Within r2SCAN, TiAu4 (I4/m, tetragonal) (remark: without LO-TO splitting) is found to have a highest optical phonon frequency at Γ of 205 cm⁻¹. Within r²SCAN+rVV10, ordered Ba2AuAs0.5P0.5 (P2/m, monoclinic) (remark: without LO-TO splitting) is found to have a highest optical phonon frequency at Γ of 199 cm⁻¹. Within r²SCAN+U, CuCoF5 (C2/c) (remark: has imaginary modes; without LO-TO splitting) is found to have a highest optical phonon frequency at Γ of 618 cm⁻¹. Ba2NiTe4O10Cl2 (P-1, triclinic) was studied in r²SCAN+U (remark: without LO-TO splitting), where its highest optical phonon frequency at Γ equals 762 cm⁻¹. Within r²SCAN+rVV10, Cu2MgSiTe3S (Cm) (remark: without LO-TO splitting) is found to have a highest optical phonon frequency at Γ of 434 cm⁻¹. HfO2 (Pmn21) was studied in r2SCAN (remark: without LO-TO splitting), where its highest optical phonon frequency at Γ equals 691 cm⁻¹. Experimentally, HfO2 (P21/c) has a highest zone-centre phonon of 773 cm⁻¹ (Raman scattering). Within r²SCAN+rVV10, CsSnSe3 (P-1, triclinic) (remark: without LO-TO splitting) is found to have a highest optical phonon frequency at Γ of 252 cm⁻¹. BiSbTe3 (R3m, rhombohedral) was studied in r²SCAN+rVV10 (remark: without LO-TO splitting), where its highest optical phonon frequency at Γ equals 164 cm⁻¹. Experimentally, BiSbTe3 (alloy, R-3m) has a highest zone-centre phonon of 155.5 cm⁻¹ (Raman). NaGeO(AsO4) (C2/c, monoclinic) was studied in r2SCAN (remark: without LO-TO splitting), where its highest optical phonon frequency at Γ equals 926 cm⁻¹. Within r2SCAN, NaNd(SO4)2 (P-1, triclinic) (remark: without LO-TO splitting) is found to have a highest optical phonon frequency at Γ of 1184 cm⁻¹. Bi3CuO6 (Cmc21) was studied in r2SCAN (remark: has imaginary modes; without LO-TO splitting), where its highest optical phonon frequency at Γ equals 536 cm⁻¹. ZnPtTeO6 (P-31c) was studied in r2SCAN (remark: without LO-TO splitting), where its highest optical phonon frequency at Γ equals 691 cm⁻¹. Within r2SCAN, enargite-type copper thiophosphate (remark: without LO-TO splitting) is found to have a highest optical phonon frequency at Γ of 497 cm⁻¹. When it is measured, the highest zone-centre phonon is 539 cm⁻¹ (298 K, A' mode, IR and Raman). FeCuSb (P4/nmm, tetragonal) was studied in r2SCAN (remark: without LO-TO splitting), where its highest optical phonon frequency at Γ equals 243 cm⁻¹. Within r2SCAN, CaZn2As2 (P-3m1, trigonal) (remark: without LO-TO splitting) is found to have a highest optical phonon frequency at Γ of 217 cm⁻¹. Within r2SCAN, SrCuAlSe3 (P21/m, monoclinic) (remark: without LO-TO splitting) is found to have a highest optical phonon frequency at Γ of 321 cm⁻¹. K2NiF4-type Rb2MgF4 was studied in r2SCAN (remark: without LO-TO splitting), where its highest optical phonon frequency at Γ equals 428 cm⁻¹. TlBa2NbO6 (I4/m, tetragonal) was studied in r2SCAN (remark: without LO-TO splitting), where its highest optical phonon frequency at Γ equals 768 cm⁻¹. MgAlO(PO4) (P21/c, monoclinic) was studied in r2SCAN (remark: without LO-TO splitting), where its highest optical phonon frequency at Γ equals 1181 cm⁻¹. In3AsSe3 (Cm, monoclinic) was studied in r²SCAN+rVV10 (remark: without LO-TO splitting), where its highest optical phonon frequency at Γ equals 241 cm⁻¹. Within r2SCAN, Na3Ca2BiO6 (Fddd) (remark: without LO-TO splitting) is found to have a highest optical phonon frequency at Γ of 536 cm⁻¹. Sc2GeO5 (C2/c) was studied in r2SCAN (remark: without LO-TO splitting), where its highest optical phonon frequency at Γ equals 855 cm⁻¹. Within r2SCAN, Ba2AgCuS2F2 (P-4m2, tetragonal) (remark: has imaginary modes; without LO-TO splitting) is found to have a highest optical phonon frequency at Γ of 294 cm⁻¹. sodium hexanitrorhodate(III) (R-3m, rhombohedral) was studied in r2SCAN (remark: without LO-TO splitting), where its highest optical phonon frequency at Γ equals 1496 cm⁻¹.